DFT results

| Compound | Symmetry | Case | Theory | Remark | Result | experiment |
|---|---|---|---|---|---|---|
| In₄B₂P₃As₃ | P3m1 | at 4 GPa | PET-OMat-S (machine-learned potential) | without LO-TO splitting | top zone-centre optical mode 712 cm^-1 | - |
| ordered Mg₀.₅Zn₀.₅O | Pmn2₁ | +1.6% biaxial strain in the (001) plane, other dimensions held | MACE-MPA-0 (machine-learned potential) | - | total energy per atom referenced to zero strain 5.086 meV atom⁻¹; half-trace of the in-plane stress tensor (compression negative) 3.828 GPa | - |
| GaAl₅Sb₃As₃ | P3m1 | - | ωB97X | - | theoretical band gap 4.69 eV | - |
| HfTaW₂Si₂ (hafnium tantalum tungsten silicide) | Fmm2 | - | MACE-MPA-0 (machine-learned potential) | - | Hill shear modulus 107.3 GPa; isotropic Young's modulus in the Voigt–Reuss–Hill (VRH) scheme 280.8 GPa; Poisson's ratio from the Hill-averaged bulk and shear moduli 0.309; aggregate compressional wave velocity V_P 5.281 km/s; transverse acoustic velocity v_T in polycrystalline form 2.776 km/s; elastic Debye temperature θ_D 370.1 K | - |
| In3GaAs3Sb | Pm | +0.75% uniaxial strain along [001] | r2SCAN meta-GGA | - | cell length a 7.500 Å; lattice constant b 4.305 Å; unit-cell parameter c 7.571 Å; crystal density 5.491 g/cm^3; average nearest-neighbor distance 2.590 Å; shortest Sb–X distance (X in the first shell) 2.649 Å | - |
| NbCoSi (niobium cobalt silicide) | F4̄3m | - | DFT (PBEsol) | - | formation enthalpy -0.70 eV atom⁻¹ | - |
| beta-NiMn | - | +1.6% uniaxial strain along [110], other dimensions held | HSEsol | without LO-TO splitting | top zone-centre optical mode 267 cm^-1 | - |
| ordered LiCl₀.₅I₀.₅ | I4̄2d | +1.5% biaxial strain in the (001) plane | DFT (PBEsol) | - | ε_s 5.2 | - |
| intermetallic RuNi | P4/nmm | - | r2SCAN meta-GGA | - | volume 12.1 A^3/atom | - |
| intermetallic Au₅Al₃ | Cmmm | - | HSE06 hybrid DFT | - | DOS within ~0.2 eV of E_F 0.178 states/eV per atom | - |
| ordered Sn₀.₁Ge₀.₃Si₀.₆ | R3m | +2.4% biaxial strain in the (0001) plane, other dimensions held | r2SCAN0 | - | theoretical direct band gap 1.439 eV; total energy per atom referenced to zero strain 16.76 meV atom⁻¹; half-trace of the in-plane stress tensor (compression negative) 4.833 GPa | - |
| half-Heusler NbIrSn | - | +0.8% biaxial strain in the (001) plane | HSE06 hybrid DFT | - | theoretical direct band gap 1.756 eV | - |
| ordered Zr₀.₅Hf₁.₅Ta | P4/mmm | - | optB86b-vdW | - | formation enthalpy 0.15 eV atom⁻¹ | - |
| Cu2ZnSnS4 | I-42m | - | DFT (PBEsol) | - | mean phonon thermal conductivity κ_ph at a temperature of 300 K 13.24 W/mK; lattice thermal conductivity perpendicular to the c axis at 300 K 13.73 W/mK; lattice contribution to the c-axis thermal conductivity at 300 K 12.27 W/mK; isotopically pure lattice thermal conductivity κ_pure at 300 K, averaged over x, y and z 13.53 W/mK | thermal conductivity 3 W/(m K) (300 K, measured total conductivity of a poor electrical conductor) |
| 3R-WS₂ | R3m | +1.2% biaxial strain in the (0001) plane | GFN1-xTB (tight binding) | doubtful: it relaxed to a cell whose proportions differ from the given one's by over 8% | total energy per atom referenced to zero strain 3.615 meV atom⁻¹; half-trace of the in-plane stress tensor (compression negative) 2.773 GPa | - |
| MgCd₃SeSTe₂ | Pm | - | DFT (PBEsol) | - | theoretical band gap 0.70 eV | - |